Simulation summary

[GGA-PBEsol] B20 NiSi: lattice constant a = 4.468 Å, density = 6.461 g/cm³, mean distance to the nearest neighbour = 2.342 Å, shortest distance between two atoms = 2.342 Å; vs expt.: NiSi (B31 (MnP type), Pnma): density 5.86 g/cm³
[r2SCAN meta-GGA] ordered CdSe0.25Te0.75 in Pm, Ga at the Cd position (GaCd) (site 2 of 4), 1 in 16: lattice constant a = 7.436 Å, lattice constant b = 4.577 Å, lattice constant c = 7.880 Å, mean distance from the doped site to its 4 nearest neighbours = 2.704 Å, change in volume per atom = -0.168 %
[GGA-PBE] CaF2-type NiSi2: lattice constant a = 5.444 Å; vs expt.: a = 5.395 Å (fluorite)
[GGA-PBE] ordered Cd0.25Zn0.75S in P3m1, P at the S position (PS) (site 3 of 4), 1 in 16: lattice constant a = 3.910 Å, lattice constant c = 13.03 Å, mean distance from the doped site to its 4 nearest neighbours = 2.451 Å, change in volume per atom = -0.045 %
[GGA-PBEsol] NiO in R-3m, F substituting for O, 1 in 14: lattice constant a = 2.935 Å, lattice constant c = 7.127 Å, mean distance from the doped site to its 6 nearest neighbours = 2.159 Å, change in volume per atom = 1.307 %
[GGA-PBEsol] NbMoRu2 in P4/mmm: lattice constant a = 2.838 Å, lattice constant c = 7.401 Å
[GGA-PBEsol] α-Pb3V2O8: lattice constant a = 9.355 Å, lattice constant b = 6.237 Å, lattice constant c = 7.438 Å; vs expt.: a = 9.348 Å (diffraction, on the paper's own axes)
[GGA-PBE] CdZn3S3Se in Cm, under +1.6% of biaxial strain in the (001) plane (on the ordered crystal's own axes): lattice constant a = 14.69 Å, lattice constant b = 4.034 Å, lattice constant c = 6.860 Å
[DFT-LDA] InGaO3 in R-3: lattice constant a = 5.196 Å, lattice constant c = 13.98 Å, density = 7.089 g/cm³, mean distance to the nearest neighbour = 1.971 Å, shortest distance between two atoms = 1.941 Å
[GGA-PBE] AgCd2CCl in Pm: lattice constant a = 4.426 Å, lattice constant b = 4.638 Å, lattice constant c = 4.638 Å
[GGA-PBEsol] B1 MnO (remark: not the ground state): lattice constant a = 4.339 Å, density = 5.766 g/cm³, mean distance to the nearest neighbour = 2.170 Å, shortest distance between two atoms = 2.170 Å; vs expt.: a = 4.434 Å (NaCl type, 298 K), density 5.37 g/cm³ (cubic, 298 K)
[r2SCAN meta-GGA] MoAl5 in C2/c: lattice constant a = 8.493 Å, lattice constant b = 4.901 Å, lattice constant c = 9.184 Å
[DFT-LDA] MgCu2-type Pt2Y: lattice constant a = 7.550 Å; vs expt.: a = 7.607 Å (diffraction)
[r2SCAN meta-GGA] ordered In0.5Ga0.5N in R3m, Zn at the In position (ZnIn), 1 in 7: lattice constant a = 3.326 Å, lattice constant c = 16.55 Å, mean distance from the doped site to its 4 nearest neighbours = 2.013 Å, change in volume per atom = -2.222 %
[GGA-PBE] α-MgH2 in P42/mnm: lattice constant a = 4.508 Å, lattice constant c = 3.008 Å, density = 1.430 g/cm³, mean distance to the nearest neighbour = 1.940 Å, shortest distance between two atoms = 1.940 Å; vs expt.: a = 4.517, c = 3.021 Å (diffraction), density 1.4 g/cm³
[GGA-PBEsol] In3GaO6 in R32: lattice constant a = 5.392 Å, lattice constant c = 28.54 Å, density = 7.074 g/cm³, mean distance to the nearest neighbour = 2.053 Å, mean distance from Ga to its 6 nearest neighbours = 2.030 Å
[r²SCAN+D3(BJ)] CuI in P3m1: lattice constant a = 4.097 Å, lattice constant c = 21.54 Å, density = 6.061 g/cm³, mean distance to the nearest neighbour = 2.577 Å, mean spacing of the layers = 7.180 Å; vs expt.: CuI (marshite, F-43m): density 5.63 g/cm³
[GGA-PBEsol] MgGeO3 in Cm: lattice constant a = 12.45 Å, lattice constant b = 2.977 Å, lattice constant c = 6.019 Å
[r²SCAN+D3(BJ)] TaMo3S8 in P-6m2: lattice constant a = 3.210 Å, lattice constant c = 24.56 Å
[GGA-PBEsol] In2GaAlP4 in P3m1, Zn at the Al position (ZnAl), 1 in 4: lattice constant a = 3.976 Å, lattice constant c = 13.22 Å, mean distance from the doped site to its 4 nearest neighbours = 2.376 Å, change in volume per atom = -0.516 %
[GGA-PBEsol] Mo3CrN4 in P-3m1, Al at the Cr position (AlCr), 1 in 4: lattice constant a = 2.816 Å, lattice constant c = 10.95 Å, mean distance from the doped site to its 6 nearest neighbours = 2.035 Å, change in volume per atom = 0.308 %
[PBE+D3(BJ)] P2S3 in P-1: lattice constant a = 5.534 Å, lattice constant b = 8.492 Å, lattice constant c = 10.06 Å, density = 2.377 g/cm³, mean distance to the nearest neighbour = 2.133 Å, mean spacing of the layers = 4.701 Å
[GGA-PBEsol] LiSrIn3P4 in P-43m: lattice constant a = 6.149 Å, density = 4.021 g/cm³, mean distance to the nearest neighbour = 2.561 Å, mean distance from In to its 4 nearest neighbours = 2.607 Å
[GGA-PBE] InGa2Al2As5 in Cm: lattice constant a = 13.64 Å, lattice constant b = 4.118 Å, lattice constant c = 10.10 Å, density = 4.588 g/cm³, mean distance to the nearest neighbour = 2.498 Å, β of the conventional cell = 119.4 °
[GGA-PBE] PdNiSi2 in P21/m, As at the Si position (AsSi) (6-fold site), 1 in 16: lattice constant a = 5.403 Å, lattice constant b = 3.461 Å, lattice constant c = 5.916 Å, mean distance from the doped site to its 6 nearest neighbours = 2.479 Å, change in volume per atom = 1.032 %
[DFT-LDA] TiMoSi4 in F222: lattice constant a = 4.628 Å, lattice constant b = 8.144 Å, lattice constant c = 8.466 Å, density = 5.332 g/cm³, mean distance to the nearest neighbour = 2.488 Å, shortest distance between two atoms = 2.469 Å
[GGA-PBE] Cu2InAlO4 in Pnnm: lattice constant a = 5.476 Å, lattice constant b = 11.49 Å, lattice constant c = 3.099 Å, density = 5.669 g/cm³, mean distance to the nearest neighbour = 1.910 Å, mean distance from In to its 6 nearest neighbours = 2.183 Å
[r2SCAN meta-GGA] IrRhPt6 in P-6m2: lattice constant a = 5.464 Å, lattice constant c = 4.658 Å
[rVV10] NbWSe4 in P-6m2: lattice constant a = 3.427 Å, lattice constant c = 13.07 Å
[GGA-PBE] ThCr2Si2-type BaCo2As2: lattice constant a = 3.972 Å, lattice constant c = 12.58 Å; vs expt.: a = 3.954, c = 12.652 Å (powder X-ray diffraction)
[GGA-PBEsol] InAl3PAs3 in Cm: lattice constant a = 8.108 Å, lattice constant b = 8.092 Å, lattice constant c = 6.993 Å
[GGA-PBE] FeSe in P63mc (remark: not the ground state): lattice constant a = 3.897 Å, lattice constant c = 6.691 Å, density = 5.088 g/cm³, mean distance to the nearest neighbour = 2.418 Å, shortest distance between two atoms = 2.418 Å; vs expt.: FeSe (P4/nmm): density 6.7 g/cm³ (300 K)